Calculated properties

NaPuCO5 (space group P63/mmc) / PBEsol (remark: doubtful) / hole mass (harmonic mean over directions): 8.940 m_e
RbCd4P2As (space group R-3m, no. 166) / mBEEF (remark: doubtful: the gap is so narrow that the bands may be inverted) / hole mass (harmonic mean over directions): 0.065 m_e
α-UH2O4, +3% isotropic strain within the (100) plane / TASK (remark: doubtful) / hole mass (harmonic mean over directions): 2.076 m_e
ZnGaAlS4 (space group I-4, no. 82), +2.4% isotropic strain within the (001) plane / PBEsol / hole mass (harmonic mean over directions): 0.553 m_e / energy relative to the unstrained cell: 4.197 meV/atom / mean in-plane stress, positive in tension: 1.416 GPa
Mg2CdZnTe4 (space group C2) / SCAN+rVV10 / hole mass (harmonic mean over directions): 0.323 m_e
Al7N3Sb2As2 (space group P1, no. 1) / PBEsol+D3 / hole mass (harmonic mean over directions): 0.892 m_e
ordered WS1.5Te0.5, free-standing 2D crystal / r2SCAN+rVV10 (remark: doubtful) / hole mass (harmonic mean over directions): 3.007 m_e
ordered Sn0.5Ge2Si0.5N4 (space group Pm, no. 6) / mBJ (remark: doubtful) / hole mass (harmonic mean over directions): 8.961 m_e
ordered GaP0.4As0.2Sb0.4 (space group I-4m2, no. 119), -2% isotropic strain within the (001) plane / r2SCAN / hole mass (harmonic mean over directions): 0.136 m_e / energy relative to the unstrained cell: 7.512 meV/atom / mean in-plane stress, positive in tension: -2.516 GPa
monoclinic Y2O3 (space group C2/m, no. 12), at 20 GPa / r2SCAN / hole mass (harmonic mean over directions): 1.997 m_e / median energy of the optical transitions: 10.21 eV
CuFeBr2I2 (space group P1, no. 1), +2% isotropic strain within the (010) plane / r2SCAN+rVV10 (remark: doubtful: it relaxed to a cell whose proportions differ from the given one's by over 8%) / hole mass (harmonic mean over directions): 1.496 m_e / largest spin moment on one atom: 3.720 μB / energy relative to the unstrained cell: 2.103 meV/atom / mean in-plane stress, positive in tension: 0.521 GPa
hexagonal WO3 (space group P6/mmm, no. 191), -1% isotropic strain within the (11-20) plane / LAK (remark: doubtful) / hole mass (harmonic mean over directions): 1.799 m_e
β-CsPbBr3, +2.4% isotropic strain within the (001) plane / r2SCAN / hole mass (harmonic mean over directions): 0.234 m_e / energy relative to the unstrained cell: 4.664 meV/atom / mean in-plane stress, positive in tension: 0.784 GPa; vs experimental value: unstrained CsPbBr3 (Pnma): hole mass = 0.26 m_e (angle-resolved photoelectron spectroscopy)
chalcopyrite CuAlS2 (space group I-42d, no. 122), +1% isotropic strain within the (001) plane / r2SCAN / hole mass (harmonic mean over directions): 0.891 m_e / energy relative to the unstrained cell: 1.030 meV/atom / mean in-plane stress, positive in tension: 0.975 GPa; vs experimental value: unstrained CuAlS2 (I-42d): hole mass = 1.1 m_e (single crystal, heavy holes, topmost valence band V1, from exciton translation mass 1.0-1.3, exciton reflectivity analysis)
monoclinic benzene (C6H6) (space group P2_1/c, no. 14), -1.5% isotropic strain within the (001) plane / PBEsol+D3(BJ) (remark: doubtful) / hole mass (harmonic mean over directions): 2.590 m_e
K2Ga2As3 (space group P21/c), +2.25% uniaxial strain along [100] / LDA / hole mass (harmonic mean over directions): 0.326 m_e
ordered MgPbTe0.75S0.25Se (space group P1, no. 1) / PBEsol / hole mass (harmonic mean over directions): 0.558 m_e
ordered SrCaSi0.5Ge0.5 (space group Imma, no. 74), -1.5% isotropic strain within the (001) plane / GLLB-SC / hole mass (harmonic mean over directions): 0.460 m_e
AgAlHfSe4 (space group I-4, no. 82) / SCAN+rVV10 / hole mass (harmonic mean over directions): 1.255 m_e
C22H8S6 (space group P-1, no. 2), at 0.5 GPa / EV93 / hole mass (harmonic mean over directions): 4.602 m_e
ScInGaCoO6 (space group R3, no. 146) / PBEsol (remark: doubtful) / hole mass (harmonic mean over directions): 4.670 m_e
RbCaRhF6 (space group F-43m, no. 216) / WC (remark: doubtful) / hole mass (harmonic mean over directions): 4.813 m_e
C22H12N2O2S (space group P-1, no. 2), at 1 GPa / rVV10 (remark: doubtful) / hole mass (harmonic mean over directions): 5.666 m_e
ordered Ba0.5Sr0.5CuSF (space group P4mm, no. 99) / LDA (remark: doubtful) / hole mass (harmonic mean over directions): 0.806 m_e
SrClI (space group C2/m, no. 12) / vdW-DF2 (remark: doubtful) / hole mass (harmonic mean over directions): 1.958 m_e
KTlO (space group C2/m, no. 12), -0.8% uniaxial strain parallel to [100] / r2SCAN / hole mass (harmonic mean over directions): 1.588 m_e / energy relative to the unstrained cell: 0.213 meV/atom / uniaxial stress, positive in tension: -0.246 GPa
C2H8N4O3 (space group P2_1/c, no. 14), at 1.5 GPa / HSE06+D3(BJ) (remark: doubtful) / hole mass (harmonic mean over directions): 4.474 m_e
C30H20 (space group P-1, no. 2) / HISS (remark: doubtful) / hole mass (harmonic mean over directions): 8.225 m_e
Bi2O2Se (space group I4/mmm, no. 139), ε = +1.5% along [100], all other strain components zero / r2SCAN / hole mass (harmonic mean over directions): 0.515 m_e / energy relative to the unstrained cell: 2.190 meV/atom / uniaxial stress, positive in tension: 2.458 GPa; vs experimental value: unstrained Bi2O2Se (I4/mmm): hole mass = 0.3 m_e (single crystal, transverse, ARPES)
InGaMgO4 (space group R3m, no. 160), -0.8% isotropic strain within the (0001) plane / r2SCAN (remark: doubtful) / hole mass (harmonic mean over directions): 2.712 m_e
ordered In0.75Ga0.125Al0.125N (space group P3m1, no. 156), +2.4% isotropic strain within the (0001) plane / rSCAN / hole mass (harmonic mean over directions): 0.247 m_e
C8H12O4 (space group P-1, no. 2), at 4 GPa / optB88-vdW (remark: doubtful) / hole mass (harmonic mean over directions): 2.160 m_e